Computed values

| crystal | symmetry | case | theory | remark | result | measured |
|---|---|---|---|---|---|---|
| CsYbS2 (cesium ytterbium sulfide) | No. 166 | tellurium substitutional on sulfur (Te_{S}), 1 in 14 | HSE06 | 4f levels left out | calculated width of the largest electronic gap close to EF 2.850 eV; calculated HOMO-LUMO energy gap ΔEHL 2.850 eV | - |
| LaOH | No. 216 | neutral oxygen vacancy (V_{O}), 24-atom cell | PBEsol+D3 | - | calculated width of the largest electronic gap close to EF 2.390 eV; calculated HOMO-LUMO energy gap ΔEHL 0.000 eV | - |
| orthorhombic ZnSiN2 | Pna21 | S substituting for N (site 2 of 2), 1 in 16 | HSE06 | - | calculated width of the largest electronic gap close to EF 4.122 eV; calculated HOMO-LUMO energy gap ΔEHL 0.000 eV | - |
| litharge (plumbous oxide) | - | silver substitutional on lead (Ag_{Pb}), 12.5% Ag | HSE06+D3(BJ) | doubtful | calculated width of the largest electronic gap close to EF 1.487 eV | undoped PbO (tetragonal alpha-PbO, P4/nmm): band gap 1.9 eV (optical measurement) |
| TaTe2H | No. 160 | - | r2SCAN+D3(BJ) | - | calculated width of the largest electronic gap close to EF 1.477 eV; calculated HOMO-LUMO energy gap ΔEHL 1.477 eV | - |
| TiSn3S8 | P3m1 | - | HSE06+D3(BJ) | - | calculated width of the largest electronic gap close to EF 1.370 eV; calculated HOMO-LUMO energy gap ΔEHL 1.370 eV | - |
| Cd4Al6O12Te | I-43m | neutral Cd interstitial, 46-atom cell | DD-r2SCANH | doubtful | calculated width of the largest electronic gap close to EF 2.926 eV | - |
| AsNbO4 | No. 7 | neutral arsenic on the niobium site (As_{Nb}), 24-atom cell | LDA | - | calculated width of the largest electronic gap close to EF 1.802 eV; calculated HOMO-LUMO energy gap ΔEHL 1.802 eV | - |
| ordered AlTa0.5Nb0.5O4 | No. 8 | nitrogen substitutional on oxygen (N_{O}) (site 8 of 8), 6.25% N | HSE06 | - | calculated width of the largest electronic gap close to EF 2.563 eV; calculated HOMO-LUMO energy gap ΔEHL 2.563 eV; cell spin magnetic moment 1 μB; largest atomic spin magnetic moment 0.595 μB | - |
| ordered Sc0.125Ga0.125Al0.75N | No. 6 | - | PBEsol | - | calculated width of the largest electronic gap close to EF 3.573 eV; calculated HOMO-LUMO energy gap ΔEHL 3.573 eV | - |
| ordered Mg0.5Zn0.5S | No. 33 | selenium substitutional on sulfur (Se_{S}) (site 2 of 2), 1 in 16 | r²SCAN | - | calculated width of the largest electronic gap close to EF 3.415 eV; calculated HOMO-LUMO energy gap ΔEHL 3.415 eV | - |
| ordered Sc0.625In0.25Al0.125N | No. 21 | neutral aluminum on the indium site (Al_{In}), 48-atom cell | GW (G0W0 from r2SCAN) | - | calculated width of the largest electronic gap close to EF 2.148 eV; calculated HOMO-LUMO energy gap ΔEHL 2.148 eV | - |
| ordered Mg0.2Cd0.8Se0.4Te0.6 | No. 8 | - | LDA | - | calculated width of the largest electronic gap close to EF 0.629 eV; calculated HOMO-LUMO energy gap ΔEHL 0.629 eV | - |
| Sr2VN3 | C2/c | - | DD-RSH-CAM | - | calculated width of the largest electronic gap close to EF 3.120 eV; calculated HOMO-LUMO energy gap ΔEHL 3.120 eV | - |
| SrN6 (strontium nitride) | No. 70 | silicon substitutional on nitrogen (Si_{N}) (3-fold site), 1 in 36 | DD-RSH-CAM | doubtful | calculated width of the largest electronic gap close to EF 3.173 eV | - |
| Rb3NiF7 (rubidium nickel fluoride) | No. 127 | sulfur substitutional on fluorine (S_{F}) (6-fold site), 1 in 28 | PBEsol | doubtful | calculated width of the largest electronic gap close to EF 0.399 eV | - |
| Mg2Zn3S4Se | Cm | - | RS-DDH | - | calculated width of the largest electronic gap close to EF 3.675 eV; calculated HOMO-LUMO energy gap ΔEHL 3.675 eV | - |
| SiO2 (silicon(IV) oxide) | No. 19 | platinum substitutional on silicon (Pt_{Si}) (site 1 of 2), 12.5% Pt | HSE06 | - | calculated width of the largest electronic gap close to EF 3.363 eV; calculated HOMO-LUMO energy gap ΔEHL 2.047 eV; cell spin magnetic moment 2 μB; largest atomic spin magnetic moment 0.849 μB | undoped SiO2 (phase not stated): band gap 9.0 eV (indirect) |
| ScIn4AlN6 (scandium indium aluminum nitride) | No. 5 | neutral aluminum on the indium site (Al_{In}) (site 4 of 4), 36-atom cell | HSE06 | - | calculated width of the largest electronic gap close to EF 2.130 eV; calculated HOMO-LUMO energy gap ΔEHL 2.130 eV | - |
| ordered Cd0.75Zn0.25S0.25Se0.75 | No. 6 | - | DD-r2SCANH | - | calculated width of the largest electronic gap close to EF 2.026 eV; calculated HOMO-LUMO energy gap ΔEHL 2.026 eV | - |
| Rb2KMnF6 (rubidium potassium manganese fluoride) | No. 87 | - | r2SCAN-L | - | calculated width of the largest electronic gap close to EF 1.583 eV; calculated HOMO-LUMO energy gap ΔEHL 0.996 eV | - |
| KBa2TlI6 | R3 | - | LDA | - | calculated width of the largest electronic gap close to EF 3.765 eV; calculated HOMO-LUMO energy gap ΔEHL 3.765 eV | - |
| Ga7AlSe7S | P3m1 | Si substituting for Ga (site 4 of 7), 1 in 21 | rVV10 | doubtful | calculated width of the largest electronic gap close to EF 0.298 eV | - |
| Mn3Ag3Na3Te5S | No. 157 | middle pair | r²SCAN | not the ground state | calculated width of the largest electronic gap close to EF 0.762 eV; calculated HOMO-LUMO energy gap ΔEHL 0.762 eV | - |
| Ba6ZrO8 (barium zirconium oxide) | No. 139 | - | evGW0@r2SCAN | - | calculated width of the largest electronic gap close to EF 3.831 eV; calculated HOMO-LUMO energy gap ΔEHL 3.831 eV | - |
| Rb-K-Bi compound RbK2Bi | No. 225 | - | HSE06 | - | calculated width of the largest electronic gap close to EF 0.839 eV; calculated HOMO-LUMO energy gap ΔEHL 0.839 eV | - |
| Ga7Te10 (gallium telluride) | No. 155 | - | HSE06 | - | calculated width of the largest electronic gap close to EF 1.614 eV; calculated HOMO-LUMO energy gap ΔEHL 1.614 eV | - |
| ordered SnGe0.5Si1.5N4 | No. 12 | - | DD-PBE0 | - | calculated width of the largest electronic gap close to EF 2.424 eV; calculated HOMO-LUMO energy gap ΔEHL 2.424 eV | - |
| wakefieldite (yttrium vanadate) | - | arsenic substitutional on vanadium (As_{V}), 1 in 8 | DD-r2SCANH | - | calculated width of the largest electronic gap close to EF 5.694 eV; calculated HOMO-LUMO energy gap ΔEHL 5.694 eV | undoped YVO4 (I41/amd): band gap 3.8 eV |
| BiAgSBr2 | No. 63 | arsenic substitutional on sulfur (As_{S}), 1 in 6 | vdW-DF-cx | - | calculated width of the largest electronic gap close to EF 0.282 eV; calculated HOMO-LUMO energy gap ΔEHL 0.000 eV | - |
| Ga6PAs2Sb3 | Cm | neutral Sb interstitial, 36-atom cell | HSE06 | - | calculated width of the largest electronic gap close to EF 0.447 eV; calculated HOMO-LUMO energy gap ΔEHL 0.000 eV | - |
| B5N3As2 | Cm | Sb substituting for As (site 1 of 2), 1 in 6 | GFN1-xTB (tight binding) | - | calculated width of the largest electronic gap close to EF 1.385 eV; calculated HOMO-LUMO energy gap ΔEHL 1.385 eV | - |